DFT results

r²SCAN run on O2Ti3VZr2 in Imm2 finished: cell length a = 4.633 Å, b = 5.965 Å, c-axis length = 8.323 Å, mass density = 5.905 g/cc, mean NN distance = 2.132 Å, minimum first-shell distance around Zr = 2.316 Å
HSE run on orthorhombic SSn in Pnma, -1.5% equibiaxial strain in (001) finished: cell length a = 11.23 Å, b = 3.905 Å, c-axis length = 4.585 Å, mass density = 4.981 g/cc, mean NN distance = 2.627 Å, minimum first-shell distance around Sn = 2.627 Å; vs expt.: SSn (Pnma): a = 11.4, b = 4.091, c = 4.21 Å (diffraction, on the paper's own axes); unstrained SSn (Pnma): density 5.08 g/cm³ (288 to 298 K)